Simulation summary

LDA predicts that rhombohedral MoLi2NaF6 in #148 (+3% uniaxial strain along [0001], other dimensions held) has a net spin moment of 0.30 μB/atom.

WC predicts that tetragonal Pd4Mn4Ge in #139 (remark: not the ground state) has a net spin moment of 1.80 μB/atom.

SOGGA11 gives cubic Cu2Ti in #227 a net spin moment of 0.62 μB/atom.

HSEsol gives cubic Ru4NiCo3 in #229 a net spin moment of 1.97 μB/atom.

r2SCAN+SOC predicts that L12 GaFe3 has a net spin moment of 1.82 μB/atom.

BLYP+U predicts that monoclinic FeCaOSe in #4 has a net spin moment of 0.00 μB/atom.

PBEsol+SOC gives orthorhombic GaCrIr2O8 in #71 (remark: doubtful: the run may have ended in a false, metastable or unconverged electronic or spin state) a net spin moment of 0.00 μB/atom.

LDA predicts that RhNiCu in P3m1 has a net spin moment of 0.26 μB/atom.

r²SCAN gives trigonal NiIr2 in #164 (+2% uniaxial strain along [11-20]) a net spin moment of 0.19 μB/atom.

rVV10+U predicts that orthorhombic Ga4HgZnAg2Sm2 in #21 has a net spin moment of 1.24 μB/atom.

MGGAC gives tetragonal RhCrHf2 in #123 a net spin moment of 0.28 μB/atom.

r2SCAN+rVV10 predicts that monoclinic Cu10PtCo in #12 has a net spin moment of 0.15 μB/atom.

AM05 predicts that ZrRuSn in P-62m (on the lattice of ZrRuAl) has a net spin moment of 0.02 μB/atom.

HSE06 gives trigonal SnMo2S6 in #164 (on the lattice of Hf2SnS6) a net spin moment of 0.44 μB/atom.

r²SCAN gives trigonal NbMnLaO6 in #149 a net spin moment of 0.33 μB/atom.

mBEEF predicts that Ni9GaGe2 in P-3m1 has a net spin moment of 0.14 μB/atom.

HSEsol gives CrNi3 in Pm-3m (on the lattice of CrIr3) (remark: doubtful: the cells may be in different spin or electronic states, so their differences needn't come from the stated change) a net spin moment of 1.64 μB/atom.

PBEsol+SOC gives FeCo3S4 in I-42m a net spin moment of 0.00 μB/atom.

HSE12s gives Ge2MnSe4 in R-3m (at 3 GPa) a net spin moment of 0.58 μB/atom.

HSE03 predicts that rhombohedral CrZr2N in #166 has a net spin moment of 1.06 μB/atom.

PBEsol gives tetragonal In4TiSc3 in #139 (on the lattice of LuSc3In4) a net spin moment of 0.25 μB/atom.

PBEsol gives rutile VO2 in #136 (at 10 GPa) a net spin moment of 0.32 μB/atom.

PBEsol+U predicts that orthorhombic MnBa2O3 in #71 has a net spin moment of 0.60 μB/atom.

HLE17 predicts that rhombohedral CrInO2 in #166 (+1.5% biaxial strain in the (11-20) plane) has a net spin moment of 0.76 μB/atom.

TPSS gives Co3Si in Pm-3m (+1.5% biaxial strain in the (111) plane) a net spin moment of 0.77 μB/atom.

PBEsol+U+SOC gives rhombohedral MoBaF6 in #166 a net spin moment of 0.25 μB/atom.

r²SCAN gives tetragonal Cu2CoCaO4 in #123 a net spin moment of 0.33 μB/atom.

r²SCAN gives tetragonal AlNi7 in #139 (+1.5% biaxial strain in the (100) plane) a net spin moment of 0.48 μB/atom.

PBEsol gives CrLi8 in I4/mmm (on the lattice of CrAu8) a net spin moment of 0.54 μB/atom.

HSE06 predicts that trigonal Mn3MgSe2Te2 in #156 (at 8 GPa) has a net spin moment of 1.72 μB/atom.

rVV10 gives L12 Ni3Pd in Pm-3m a net spin moment of 0.60 μB/atom. As measured, Ni0.75Pd0.25 (alloy, Fm-3m) has a saturation moment per atom of 0.59 μB.

PBEsol gives tetragonal MoY2O2 in #139 (remark: not the ground state) a net spin moment of 0.76 μB/atom.